Simulation summary

copper indium telluride (P3m1); GGA-PBEsol; elastic constant C44: 10.95 GPa
2H-aluminum phosphide; GFN1-xTB (tight binding); bulk modulus: 69 GPa [experimental value: AlP (F-43m): bulk modulus = 95 GPa]
TiHf3C3N (R3m), (0001)-plane biaxial strain: +1%; GGA-PBE; density of states within about 0.2 eV of the Fermi level: 0.144 states/eV per atom; energy relative to the unstrained cell: 3.946 meV/atom; mean in-plane stress, positive in tension: 5.372 GPa
ordered Si0.125Ge0.875 (P-43m), (110)-plane biaxial strain: -1%; MACE-MPA-0 (machine-learned potential); lowest optical phonon at the zone centre (negative if imaginary): 80.04 cm⁻¹
NaInO2 (R-3m), +2.4% biaxial strain in the (0001) plane, other dimensions held; HSE06@PBE; theoretical smallest direct gap: 3.096 eV [experimental value: unstrained NaInO2 (R-3m): band gap = 3.85 eV (powder, diffuse reflectance)]
ordered ZnS0.5Se0.5, nanosheet; WC (remark: without LO-TO splitting); top optical phonon: 271 cm⁻¹
ordered KCl0.5Br0.5 (P4/mmm); SevenNet-0+D3(BJ) (machine-learned potential); volume: 33 Å³ per atom
CGeSi14 (P-42m); GGA-PBEsol; volume: 19 Å³ per atom